DFT-r2SCAN run on YCo3Si [#74] finished: volume = 15 Å³/atom
DFT-r2SCAN run on ZrIr2Pt [#123] finished: volume = 16 Å³/atom
DFT-r2SCAN run on MnCu7Al2Si2 [#13] finished: volume = 13 Å³/atom
DFT-r2SCAN run on iron dioxide [#122] finished: volume = 15 Å³/atom; vs lab value: FeO2 (P1): volume 14.21 Å³/atom (diffraction)
r²SCAN+U run on InTiF6 [P-1] finished: volume = 14 Å³/atom
DFT-r2SCAN run on Cr2FeP3 [#62] finished: volume = 13 Å³/atom
DFT-r2SCAN run on ZnBe3MoN4 [#160] finished: volume = 8 Å³/atom
DFT-r2SCAN run on CaTiVCoCu [#156] finished: volume = 19 Å³/atom
DFT-r2SCAN run on YMn3GaGe [#187] finished: volume = 18 Å³/atom
DFT-r2SCAN run on Lu2Ta3ReRu8OsSn5 [#1] finished: volume = 16 Å³/atom
DFT-r2SCAN run on Sr2MnO3 [#71] finished: volume = 15 Å³/atom
DFT-r2SCAN run on ditantalum boride [#140], NSP calculation finished: volume = 14 Å³/atom; vs lab value: Ta2B (I4/mcm): volume 13.56 Å³/atom (diffraction)
DFT-r2SCAN run on SrCO3 [C2/c] finished: volume = 13 Å³/atom; vs lab value: SrCO3 (Pnma): volume 12.95 Å³/atom (diffraction)
DFT-r2SCAN run on SrZr3N3S2F [#38] finished: volume = 17 Å³/atom
DFT-r2SCAN run on BaV3Au [#12] finished: volume = 22 Å³/atom
r²SCAN+rVV10 run on BiAl3Te6 [#1] finished: volume = 33 Å³/atom